Relaxed structures from a DFT study of Ir on Bi's site in SrBi2Ta2O9 (Cmc21)

They can include metastable forms and reference structures, such as a clean host or a free molecule. Learned potentials proposed many of the starting structures, and made any amorphous part.

A periodic cell (Bi15IrO72Sr8Ta16, charge +3, net moment 3 μB), relaxed in DD-RSH-CAM with forces of up to 0.25 eV/Å left:
112
Lattice="0 0 -11.1166 0 11.1055 -5.5583 12.5713 -2.7764 0" pbc="T T T"
O 1.672 8.315 -15.454
O 10.542 8.351 -15.483
O 6.131 8.623 -15.146
O 8.695 4.543 -14.157
O 0.022 6.678 -14.051
O 3.887 7.362 -14.138
Ta 10.529 4.164 -14.014
Ta 2.057 6.927 -13.99
Sr 12.567 6.936 -14.036
Bi 7.486 6.765 -13.454
Bi 5.006 3.877 -13.368
Bi 4.902 9.474 -13.377
O 10.521 2.715 -12.715
O 2.194 5.461 -12.701
O 10.89 5.513 -12.673
O 1.675 8.282 -12.66
O 10.451 8.29 -12.726
O 6.39 5.284 -12.382
O 6.178 8.126 -12.345
O 5.974 2.377 -12.102
O 8.683 0.946 -11.406
O 12.561 7.188 -11.358
Sr 12.544 -1.446 -11.261
O 0.068 4.389 -11.326
O 8.677 6.485 -11.326
Ta 10.547 6.95 -11.261
O 3.896 9.303 -11.341
Ta 10.474 1.351 -11.248
Ta 1.997 4.114 -11.217
Sr 12.56 4.145 -11.238
Ta 2.065 9.697 -11.242
O 3.912 3.422 -11.118
Bi 7.372 -1.179 -10.8
Bi 7.747 4.6 -10.678
Bi 5.002 7.109 -10.599
Ir 5.093 2.027 -10.463
O 1.989 -0.019 -9.951
O 6.012 0.506 -9.992
O 10.92 -0.004 -9.899
O 1.583 2.768 -9.887
O 10.513 2.783 -9.95
O 2.123 5.541 -9.939
O 10.915 5.575 -9.914
O 1.685 8.341 -9.9
O 10.483 8.36 -9.935
O 6.423 5.797 -9.577
O 6.198 8.528 -9.575
O 6.191 3.078 -9.529
O 3.917 1.741 -9.019
O 8.634 -0.962 -8.578
O 8.706 4.587 -8.608
O 0.018 6.691 -8.582
O 3.911 7.292 -8.575
Ta 10.411 -1.358 -8.484
O 0.067 1.138 -8.46
Ta 1.983 1.363 -8.498
Sr 12.56 1.391 -8.458
Ta 10.535 4.181 -8.472
Ta 2.054 6.936 -8.465
Sr 0.005 9.72 -8.46
Bi 4.937 9.467 -7.89
Bi 7.561 6.779 -7.814
Bi 7.534 1.233 -7.731
Bi 4.983 4.101 -7.635
O 2.169 -0.062 -7.189
O 10.544 2.743 -7.176
O 2.07 5.501 -7.162
O 10.459 8.299 -7.158
O 10.887 -0.038 -7.132
O 1.849 2.725 -7.129
O 10.897 5.518 -7.12
O 1.668 8.272 -7.125
O 6.321 -0.205 -6.831
O 6.214 2.636 -6.718
O 6.314 5.445 -6.748
O 6.236 8.194 -6.745
O 8.661 1.084 -5.919
O 0.016 4.344 -5.811
O 8.674 6.513 -5.771
O 12.549 7.133 -5.797
O 3.873 9.296 -5.835
Sr 0.003 1.387 -5.704
Ta 10.538 1.375 -5.706
O 3.946 3.912 -5.736
Ta 2.056 4.154 -5.667
Sr 0.003 6.914 -5.684
Ta 10.517 6.91 -5.677
Ta 2.041 9.668 -5.683
Bi 7.482 -1.256 -5.146
Bi 4.948 7.194 -5.066
Bi 5.01 1.593 -4.996
Bi 7.561 4.421 -4.985
O 2.039 0.022 -4.392
O 10.878 0.023 -4.365
O 1.697 2.783 -4.352
O 10.546 2.786 -4.388
O 2.034 5.567 -4.364
O 10.912 5.55 -4.334
O 6.386 0.206 -4.089
O 6.318 5.794 -3.972
O 6.193 2.975 -3.845
O 12.549 -1.608 -2.993
O 8.681 -0.882 -3.033
O 3.891 1.724 -3.028
Ta 10.518 -1.379 -2.909
Ta 2.05 1.372 -2.899
Sr 0.002 4.155 -2.908
Bi 7.613 1.032 -2.384
O 2.036 -0.065 -1.617
O 10.921 -0.028 -1.56
O 1.706 2.732 -1.561
O 6.39 -0.317 -1.41

A periodic cell (Bi15IrO72Sr8Ta16, charge +6), relaxed in HSE06 with forces of up to 0.14 eV/Å left:
112
Lattice="0 0 -11.1166 0 11.1055 -5.5583 12.5713 -2.7764 0" pbc="T T T"
O 10.427 8.384 -15.488
O 1.669 8.373 -15.4
O 6.319 8.403 -15.07
O 8.647 4.613 -14.096
O 3.915 7.426 -14.122
Ta 10.466 4.208 -13.957
O 0.038 6.683 -14.016
Ta 2.046 6.967 -13.972
Sr 0.02 9.772 -13.997
Bi 7.533 6.76 -13.496
Bi 4.94 9.504 -13.395
O 10.467 2.752 -12.662
O 2.237 5.501 -12.663
O 10.352 8.267 -12.677
O 1.877 2.794 -12.581
O 10.904 5.547 -12.627
O 1.685 8.315 -12.607
O 6.303 5.426 -12.27
O 6.214 8.171 -12.278
O 6.859 2.919 -12.22
O 0.041 4.411 -11.273
O 8.634 6.315 -11.284
O 12.512 7.212 -11.296
O 3.919 9.398 -11.349
Sr 12.544 -1.387 -11.172
Ta 10.283 1.399 -11.183
Ta 1.847 4.22 -11.204
Sr 12.534 4.209 -11.222
Ta 10.572 6.946 -11.197
Ta 2.054 9.734 -11.208
O 8.463 1.232 -11.114
Ir 6.229 1.604 -11.061
O 4.59 1.891 -11.146
Bi 4.881 7.178 -10.656
Bi 7.72 -1.458 -10.559
Bi 7.503 4.663 -10.634
O 2.065 0.057 -9.87
O 10.798 0.062 -9.867
O 6.434 0.203 -9.855
O 10.587 2.83 -9.929
O 2.219 5.621 -9.925
O 1.652 8.379 -9.862
O 10.451 8.384 -9.903
O 1.835 2.847 -9.835
O 10.939 5.607 -9.841
O 6.728 2.782 -9.728
O 6.166 8.474 -9.552
O 6.171 5.707 -9.516
O 8.646 4.538 -8.852
O 8.586 -1.095 -8.612
O 12.476 -1.567 -8.505
O 12.568 3.917 -8.493
Ta 10.531 4.184 -8.463
O 3.891 7.53 -8.499
Ta 10.513 -1.382 -8.407
Ta 2.198 1.442 -8.399
Sr 12.513 1.366 -8.39
Ta 2.022 6.988 -8.401
Sr 0.014 9.787 -8.391
O 3.969 1.77 -8.176
Bi 4.886 9.429 -7.904
Bi 7.478 6.823 -7.763
Bi 7.69 1.177 -7.683
Bi 4.941 3.889 -7.698
O 10.402 2.748 -7.155
O 2.006 -0.032 -7.119
O 10.764 -0.009 -7.057
O 1.641 2.771 -7.063
O 2.126 5.526 -7.146
O 10.788 5.517 -7.083
O 1.645 8.312 -7.062
O 10.423 8.291 -7.133
O 6.343 -0.19 -6.778
O 6.363 2.651 -6.713
O 6.288 5.429 -6.682
O 6.237 8.283 -6.744
O 3.933 3.782 -5.792
O 3.89 9.231 -5.767
O 8.614 1.082 -5.669
O 12.559 1.657 -5.74
O 8.584 6.603 -5.711
O 12.545 7.195 -5.736
Sr 0.015 1.419 -5.644
Ta 10.508 1.414 -5.626
Ta 2.047 4.169 -5.644
Sr 12.56 4.191 -5.617
Ta 10.482 6.93 -5.632
Ta 2.05 9.753 -5.617
Bi 7.488 -1.413 -5.216
Bi 5.035 1.463 -5.155
Bi 7.594 4.397 -5.168
Bi 4.876 7.244 -5.085
O 2.127 5.615 -4.354
O 2.007 0.06 -4.33
O 10.866 0.064 -4.283
O 1.69 2.835 -4.272
O 10.483 2.842 -4.327
O 10.882 5.588 -4.29
O 6.387 0.097 -4.075
O 6.328 2.843 -3.982
O 6.21 5.537 -3.85
O 3.966 1.728 -3.109
O 8.627 -0.967 -3.042
Ta 10.522 -1.381 -2.85
Bi 7.85 1.065 -2.875
Ta 2.154 1.425 -2.86
Sr 12.523 1.391 -2.888
O 12.533 -1.517 -2.842
Bi 5.234 4.029 -2.596
O 2.112 -0.039 -1.574
O 10.727 0.03 -1.478
O 6.494 0.292 -1.255

A periodic cell (Bi15IrO72Sr8Ta16, charge +4, net moment 2 μB), relaxed in HSE06 with forces of up to 0.52 eV/Å left:
112
Lattice="0 0 -11.1166 0 11.1055 -5.5583 12.5713 -2.7764 0" pbc="T T T"
O 10.578 8.409 -15.483
O 1.676 8.358 -15.426
O 6.295 8.442 -15.204
O 8.66 4.542 -14.083
O 3.933 7.363 -14.144
Ta 10.504 4.176 -13.978
O 0.029 6.697 -14.045
Ta 2.063 6.968 -13.993
Sr 0.003 9.753 -14.021
Bi 5.075 4.033 -13.588
Bi 7.525 6.768 -13.514
Bi 4.964 9.452 -13.361
O 10.478 2.722 -12.71
O 2.202 5.492 -12.717
O 10.462 8.285 -12.723
O 1.732 2.755 -12.646
O 10.899 5.527 -12.642
O 1.703 8.318 -12.647
O 6.37 5.347 -12.371
O 6.246 8.126 -12.326
O 5.988 2.547 -12.198
O 3.956 9.321 -11.374
O 8.631 1.01 -11.323
O 0.03 4.469 -11.336
O 8.667 6.471 -11.307
O 0.016 9.99 -11.332
Sr 12.551 -1.433 -11.226
Ta 10.425 1.367 -11.22
O 3.932 3.606 -11.159
Ta 1.896 4.194 -11.227
Sr 12.567 4.219 -11.212
Ta 10.55 6.974 -11.242
Ta 2.101 9.731 -11.235
O 4.704 0.572 -10.907
Bi 7.773 4.533 -10.798
Ir 4.951 2.23 -10.597
Bi 5.023 7.071 -10.629
O 10.49 2.84 -9.956
O 2.059 0.027 -9.942
O 10.919 0.052 -9.858
O 1.591 2.825 -9.893
O 2.117 5.607 -9.949
O 10.916 5.62 -9.871
O 1.73 8.382 -9.878
O 10.461 8.402 -9.94
O 6.329 2.661 -9.596
O 6.363 5.611 -9.603
O 6.284 8.393 -9.523
O 3.899 1.975 -8.941
O 8.621 -1.024 -8.553
O 8.67 4.578 -8.642
Ta 10.417 -1.338 -8.461
Ta 2.033 1.406 -8.484
O 12.566 3.947 -8.536
Ta 10.532 4.179 -8.466
O 3.953 7.29 -8.536
O 0.089 1.174 -8.447
Sr 12.568 1.408 -8.406
Ta 2.094 6.97 -8.442
Sr 0.02 9.74 -8.434
Bi 7.604 6.619 -7.985
Bi 5.007 9.472 -7.848
Bi 7.663 1.168 -7.681
Bi 5.031 4.035 -7.631
O 2.238 -0.028 -7.186
O 10.48 2.735 -7.175
O 2.092 5.51 -7.167
O 10.52 8.321 -7.152
O 10.871 -0.019 -7.091
O 1.832 2.758 -7.089
O 10.806 5.537 -7.075
O 1.668 8.291 -7.106
O 6.314 -0.172 -6.786
O 6.302 8.092 -6.766
O 6.332 2.641 -6.683
O 6.389 5.402 -6.727
O 8.65 1.067 -5.804
O 0.015 4.397 -5.774
O 3.894 9.147 -5.816
O 0.009 9.93 -5.769
Sr 0.03 1.415 -5.688
Ta 10.548 1.399 -5.663
O 3.991 3.925 -5.735
Ta 2.09 4.175 -5.658
O 8.623 6.846 -5.706
Ta 10.526 6.93 -5.655
Sr 0.007 6.954 -5.662
Ta 2.085 9.696 -5.669
Bi 7.705 9.222 -5.479
Bi 7.528 -1.289 -5.06
Bi 4.906 7.103 -5.088
Bi 5.039 1.472 -5.019
Bi 7.573 4.296 -5.02
O 2.104 0.066 -4.399
O 10.521 2.839 -4.38
O 2.088 5.622 -4.378
O 10.893 0.057 -4.32
O 1.718 2.832 -4.319
O 10.867 5.589 -4.306
O 6.293 0.073 -3.966
O 6.272 2.917 -3.915
O 6.259 5.621 -3.92
O 3.934 1.754 -3.062
O 8.673 -0.937 -2.98
O 0.013 1.183 -2.984
Ta 10.539 -1.361 -2.886
Ta 2.097 1.401 -2.884
Sr 0.003 4.18 -2.909
Bi 7.563 1.011 -2.195
O 2.108 -0.066 -1.617
O 10.908 -0.003 -1.518
O 6.51 -0.462 -1.173

A periodic cell (Bi15IrO72Sr8Ta16, charge +6), relaxed in r2SCAN with forces of up to 0.56 eV/Å left:
112
Lattice="0 0 -11.1166 0 11.1055 -5.5583 12.5713 -2.7764 0" pbc="T T T"
O 10.379 8.417 -15.501
O 1.695 8.376 -15.383
O 6.341 8.367 -15.06
O 8.606 4.594 -14.08
O 3.951 7.415 -14.102
Ta 10.439 4.208 -13.951
O 0.041 6.682 -13.994
Ta 2.067 6.964 -13.966
Sr 0.027 9.766 -13.984
Bi 7.531 6.761 -13.527
Bi 4.942 9.502 -13.45
O 10.429 2.734 -12.658
O 2.275 5.485 -12.664
O 10.337 8.257 -12.694
O 1.888 2.784 -12.565
O 10.875 5.534 -12.603
O 1.705 8.308 -12.589
O 6.234 5.45 -12.306
O 6.243 8.201 -12.27
O 6.822 2.89 -12.237
O 0.042 4.418 -11.26
O 8.601 6.421 -11.263
O 12.517 7.211 -11.291
O 3.951 9.41 -11.346
Sr 12.557 -1.379 -11.168
Ta 10.248 1.398 -11.172
Ta 1.864 4.221 -11.198
Sr 12.53 4.215 -11.206
Ta 10.554 6.956 -11.194
Ta 2.074 9.734 -11.204
O 8.412 1.194 -11.065
O 4.534 1.9 -11.147
Ir 6.212 1.565 -11.046
Bi 7.549 4.632 -10.673
Bi 4.896 7.152 -10.688
Bi 7.722 -1.485 -10.603
O 2.086 0.068 -9.865
O 6.351 0.121 -9.853
O 10.547 2.851 -9.93
O 2.254 5.631 -9.922
O 10.45 8.41 -9.911
O 10.8 0.082 -9.848
O 1.854 2.852 -9.812
O 10.909 5.616 -9.82
O 1.668 8.384 -9.845
O 6.665 2.731 -9.675
O 6.162 5.672 -9.517
O 6.225 8.431 -9.525
O 8.625 4.567 -8.743
O 8.559 -1.055 -8.595
O 12.471 -1.567 -8.498
O 0.01 6.69 -8.482
O 3.924 7.525 -8.486
Ta 10.502 -1.377 -8.409
Ta 2.23 1.439 -8.396
Sr 12.523 1.366 -8.381
Ta 10.513 4.192 -8.446
Ta 2.047 6.992 -8.396
Sr 0.018 9.789 -8.38
O 4.018 1.748 -8.157
Bi 7.501 6.836 -7.862
Bi 4.929 9.472 -7.926
Bi 4.961 3.924 -7.757
Bi 7.704 1.166 -7.737
O 10.386 2.728 -7.155
O 2.024 -0.039 -7.119
O 2.161 5.511 -7.146
O 10.398 8.269 -7.145
O 10.747 -0.015 -7.035
O 1.665 2.762 -7.048
O 10.808 5.506 -7.048
O 1.664 8.312 -7.038
O 6.308 -0.148 -6.786
O 6.399 2.692 -6.725
O 6.251 5.474 -6.713
O 6.288 8.313 -6.72
O 3.971 3.79 -5.779
O 3.929 9.264 -5.763
O 12.563 1.656 -5.731
O 8.565 6.599 -5.714
O 12.54 7.204 -5.709
O 8.582 1.087 -5.644
Sr 0.019 1.421 -5.632
Ta 10.502 1.415 -5.621
Ta 2.076 4.166 -5.643
Sr 12.568 4.198 -5.6
Ta 10.469 6.932 -5.63
Ta 2.082 9.753 -5.616
Bi 7.511 -1.422 -5.261
Bi 5.03 1.468 -5.239
Bi 7.59 4.389 -5.226
Bi 4.903 7.202 -5.144
O 2.148 5.621 -4.35
O 2.019 0.069 -4.327
O 10.857 0.075 -4.261
O 1.708 2.838 -4.255
O 10.472 2.856 -4.328
O 10.864 5.601 -4.259
O 6.333 0.055 -4.092
O 6.361 2.814 -3.994
O 6.188 5.543 -3.915
O 8.605 -0.972 -3.057
O 4.003 1.722 -3.102
Bi 7.809 1.094 -2.94
Ta 2.181 1.427 -2.858
Sr 12.526 1.387 -2.87
O 12.529 -1.513 -2.827
Ta 10.507 -1.375 -2.845
Bi 5.19 4.05 -2.65
O 2.121 -0.047 -1.574
O 10.706 0.022 -1.448
O 6.441 0.262 -1.295

A periodic cell (Bi15IrO72Sr8Ta16, charge +6), relaxed in r2SCAN:
112
Lattice="0 0 -11.1166 0 11.1055 -5.5583 12.5713 -2.7764 0" pbc="T T T"
O 10.395 8.42 -15.5
O 1.69 8.383 -15.38
O 6.335 8.357 -15.06
O 8.606 4.591 -14.075
O 3.947 7.423 -14.099
Ta 10.442 4.212 -13.953
O 0.038 6.685 -13.999
Ta 2.064 6.969 -13.968
Sr 0.022 9.772 -13.984
Bi 7.526 6.759 -13.536
Bi 4.935 9.496 -13.452
O 10.438 2.734 -12.664
O 2.262 5.484 -12.671
O 10.358 8.262 -12.693
O 1.89 2.783 -12.561
O 10.872 5.537 -12.598
O 1.699 8.307 -12.588
O 6.767 2.87 -12.272
O 6.238 5.458 -12.3
O 6.243 8.202 -12.274
O 3.95 9.401 -11.355
O 0.038 4.421 -11.255
O 12.525 7.212 -11.287
Sr 12.554 -1.377 -11.166
Ta 10.249 1.402 -11.177
Ta 1.862 4.224 -11.197
Sr 12.531 4.218 -11.203
O 8.608 6.446 -11.249
Ta 10.555 6.962 -11.193
Ta 2.075 9.735 -11.205
O 8.412 1.194 -11.101
Ir 6.216 1.55 -11.051
O 4.528 1.872 -11.099
Bi 7.564 4.639 -10.679
Bi 4.906 7.145 -10.696
Bi 7.716 -1.501 -10.607
O 2.088 0.076 -9.871
O 10.529 2.858 -9.933
O 2.256 5.638 -9.93
O 10.459 8.416 -9.91
O 6.363 0.117 -9.835
O 10.79 0.089 -9.844
O 1.853 2.86 -9.807
O 10.911 5.62 -9.818
O 1.673 8.389 -9.841
O 6.703 2.718 -9.694
O 6.173 5.673 -9.516
O 6.223 8.424 -9.524
O 8.625 4.584 -8.729
O 8.561 -1.071 -8.593
O 12.481 -1.556 -8.5
O 0.008 6.691 -8.489
O 3.925 7.515 -8.482
Ta 10.505 -1.373 -8.41
Ta 2.225 1.442 -8.397
Sr 12.522 1.369 -8.377
Ta 10.508 4.195 -8.443
Ta 2.046 6.992 -8.397
Sr 0.02 9.791 -8.38
O 4.016 1.759 -8.158
Bi 7.49 6.828 -7.866
Bi 4.922 9.459 -7.928
Bi 4.948 3.93 -7.758
Bi 7.701 1.163 -7.73
O 10.387 2.728 -7.155
O 2.157 5.505 -7.153
O 2.029 -0.041 -7.127
O 10.404 8.273 -7.143
O 10.745 -0.013 -7.033
O 1.662 2.76 -7.043
O 10.809 5.51 -7.045
O 1.664 8.307 -7.037
O 6.308 -0.153 -6.783
O 6.392 2.69 -6.738
O 6.247 5.472 -6.707
O 6.279 8.306 -6.717
O 3.968 3.787 -5.783
O 3.925 9.254 -5.759
O 12.562 1.658 -5.728
O 8.567 6.609 -5.704
O 12.547 7.205 -5.714
O 8.582 1.086 -5.636
Sr 0.017 1.422 -5.628
Ta 10.5 1.419 -5.62
Ta 2.073 4.169 -5.643
Sr 12.566 4.199 -5.599
Ta 10.468 6.935 -5.63
Ta 2.079 9.755 -5.616
Bi 7.5 -1.427 -5.258
Bi 5.028 1.462 -5.244
Bi 7.593 4.389 -5.232
Bi 4.895 7.197 -5.15
O 2.152 5.631 -4.358
O 2.032 0.077 -4.334
O 10.859 0.08 -4.258
O 1.711 2.845 -4.252
O 10.466 2.861 -4.329
O 10.865 5.606 -4.256
O 6.325 0.049 -4.088
O 6.359 2.814 -4.014
O 6.192 5.535 -3.911
O 8.611 -0.97 -3.052
O 4.005 1.735 -3.103
Bi 7.8 1.092 -2.94
Ta 2.183 1.428 -2.857
Sr 12.53 1.391 -2.87
O 12.538 -1.511 -2.828
Ta 10.51 -1.371 -2.843
Bi 5.196 4.022 -2.629
O 2.132 -0.051 -1.581
O 10.72 0.023 -1.446
O 6.444 0.234 -1.281
